Simulation summary

formula, symmetry, system, method, result, experiment
Sc2AsSb, "R-3m, no. 166", -, DFT (r2SCAN), ρ 5.186 g/cm³; mean NN distance 2.804 Å, -
WMo2Pt2, "I4mm, no. 107", -, v2-sregTM, calculated energy band gap 0.00 eV, -
Nb2Mn, "I4/mmm, no. 139", -, hybrid DFT (HSE06), N(E) within ~0.2 eV of EF 0.376 states/eV per atom; mean Fermi velocity ⟨vF⟩ 6.923 10⁵ m/s, -
Bi3NbO7, "C222_1, no. 20", "+2.4% biaxial strain parallel to (010), zero out-of-plane strain", DFT (r2SCAN), calculated energy band gap 2.33 eV, -
As2Ga2S3Te3, "R3m, no. 160", lattice parameters set to Sb2Ga2S3Te3 values, r2SCAN+rVV10, mean NN distance 2.695 Å; average As-site bond length (6 nearest neighbors) 2.781 Å, -
FrMnSb, "P4/nmm, no. 129", -, SCAN0, calculated lowest direct band-gap energy E_dir 2.028 eV; largest single-site spin moment (m_max) 4.400 μB, -
PaAsTe, P4/nmm, -, DFT (LDA), volume 23.9 A^3/atom, -
Ni3Au3Ga2, "Pmmm, no. 47", -, r2SCAN+rVV10, N(E) within ~0.2 eV of EF 0.438 states/eV per atom, -
Gd2S3-type Y2O3, -, -, hybrid DFT (HSE06), volume 12.7 A^3/atom, "Y2O3 (Ia-3): volume = 14.90 Å³/atom (295 K, diffraction)"
GdCoGe3, "Cmmm, no. 65", -, DFT (PBEsol), bulk modulus 109 GPa, -
PbPtO3, Cmcm, -, MACE-MPA-0+D3(BJ) (machine-learned potential), modulus of rigidity (Hill average) 36.80 GPa; Young's modulus (Voigt–Reuss–Hill average) 98.70 GPa; Poisson's ratio (Hill) 0.341; polycrystalline longitudinal sound velocity 3.693 km s⁻¹; polycrystalline transverse sound velocity 1.815 km s⁻¹; Debye temperature from elastic constants 255.6 K, -
Te, "P3_121, no. 152", "+5.4% shear, axes [11-20] and [1-100]", DFT (r2SCAN), E_strained − E_unstrained 2.537 meV per atom; τ_shear 0.409 GPa, -